formula  symmetry  method  V/N [Å3/atom]  measured
ScCo2Zn  Cmcm  MACE-MPA-0 (machine-learned potential)  13.5  -
Sr2Ca6Si3Ge  Pm, no. 6  DFT-r2SCAN  29.1  -
HfCu2Si2  I4/mmm  r²SCAN+SOC  14.0  -
Ti2CrGa2  P4/mbm  TM  15.2  -
RhPd5  P4/mmm, no. 123  SevenNet-0 (machine-learned potential)  15.2  -
Mg10SeSTe8  C222, no. 21  PET-OMat-S+D3(BJ) (machine-learned potential)  31.0  -
Rh2AgSi  P4/mmm  DFT-r2SCAN  14.1  -
ZrPd2Cu  I4/mmm, no. 139  r²SCAN+rVV10  15.3  -
ScAlGeSe  I-4m2, no. 119  TM  19.8  -
Rb3Ag3As2  R-3m, no. 166  DFT-PBEsol  29.0  -
Sc4AsSe4  I4/m  DFT-PBEsol  21.6  -
CuIrS2  P2_1/m, no. 11  PET-OMat-S (machine-learned potential)  18.7  -
CoTa2Se6  C2/m, no. 12  r²SCAN+rVV10  21.7  -
Sr4IrO6  R-3c, no. 167  DFT-PBEsol  14.5  volume 14.79 Å³/atom (diffraction)
YbPt3  Pm-3m, no. 221  HSE12s  17.1  volume 16.55 Å³/atom (diffraction)
Ir2Si  Pnma  DFT-r2SCAN  13.4  -